First-principles data

wurtzite tin carbide / PET-OMat-S (machine-learned potential) / cell volume per atom: 16 A^3/atom
orthorhombic TaWMo2P4 (Amm2), biaxial ε_∥ = +1%, (001) plane / r2SCAN / DOS within ~0.2 eV of E_F: 0.442 states/eV per atom / strain energy E_s: 4.192 meV atom⁻¹ / mean in-plane stress σ_∥ (positive = tensile): 4.583 GPa
cubic SrZrO3 (Pm-3m) / PBEsol / computed smallest direct gap: 3.581 eV
δ-titanium nitride, +2% axial strain along [001] at fixed cross-section / GFN1-xTB (tight binding) / strain energy E_s: 4.490 meV atom⁻¹ / tension-positive uniaxial stress: 6.936 GPa
tetragonal ScYN2 (P4/mmm) / PBE / bulk elastic modulus: 174 GPa
monoclinic BiGa3N4 (Pm) / PBE / cell volume per atom: 14 A^3/atom
Co2Ag3Al (P2/m) / PET-OMat-S (machine-learned potential) (remark: without LO-TO splitting) / highest-frequency Γ mode without LO–TO splitting: 299 cm^-1
Hf3ZrN2 (Amm2), at 5 GPa / r2SCAN / longest center-to-vertex distance in the Zr coordination polyhedron: 2.263 angstrom / volumetric strain: -2.337 %
tetragonal BaCuTeF (P4/nmm) / PBE / computed smallest direct gap: 0.896 eV [experiment: band gap = 2.3 eV (298 K, bulk sample)]
PbPd3S4 (Pmmm) / LAK / DOS within ~0.2 eV of E_F: 0.275 states/eV per atom
monoclinic Ge2InSb3Te4Se4 (Cm), fixed Ge2BiSb3Te4Se4 cell / PBEsol / mean nearest-neighbour distance: 2.719 angstrom / In-site bond length averaged over the 6 nearest neighbours: 3.023 angstrom
orthorhombic Ag2IBr (Imm2) / GFN1-xTB (tight binding) / total-energy difference E − E(ordered P4/nmm): -5.650 meV atom⁻¹
orthorhombic Cd4S3Se (Amm2), +1.5% [010] uniaxial strain / Stillinger-Weber (force field) / cell volume per atom: 26 A^3/atom
orthorhombic Ta3CN2 (Amm2) / PBE / cell volume per atom: 12 A^3/atom
monoclinic Sc2InAl3N6 (Cm), biaxial ε_∥ = -3%, (001) plane / r2SCAN / longest center-to-vertex distance in the N coordination polyhedron: 2.790 angstrom / lattice strain perpendicular to the (001) planes: 3.871 %
tetragonal zirconium oxysulfide, +2% [110] uniaxial strain / MACE-MPA-0 (machine-learned potential) / strain energy E_s: 3.175 meV atom⁻¹ / tension-positive uniaxial stress: 3.570 GPa
trigonal Hf5NbN6 (P-3m1), biaxial ε_∥ = -1%, (0001) plane / r2SCAN / unit cell dimension a: 3.149 angstrom / lattice parameter c: 15.70 angstrom / crystallographic density D_x: 13.17 g/cm3 / mean nearest-neighbour distance: 2.229 angstrom / minimum first-shell distance around N: 2.194 angstrom / longest center-to-vertex distance in the N coordination polyhedron: 2.258 angstrom
triclinic Cd3Br4Cl2 (P-1), biaxial ε_∥ = -1.2%, (100) plane / r2SCAN / computed band gap: 3.4 eV
cubic W2MnSi (Fm-3m) / PBEsol (remark: not the ground state) / heat of formation: 0.1 eV per atom
rhombohedral Li4NaF5 (R-3m) / PET-MAD-S 1.6 (machine-learned potential) / C44: 44.48 GPa
HfCo2 (Fd-3m) / r2SCAN (remark: doubtful) / heat of formation: -0.3 eV per atom [experiment: formation enthalpy = -118 kJ/mol (by direct synthesis calorimetry)]
hexagonal YCuOS (P-6m2) / PBEsol / heat of formation: -1.6 eV per atom
orthorhombic Cs4PF (Pmn21), biaxial ε_∥ = +4.5%, (001) plane / PBEsol / cell volume per atom: 47 A^3/atom
trigonal Al2PSb (P3m1) / revTPSS / heat of formation: -0.3 eV per atom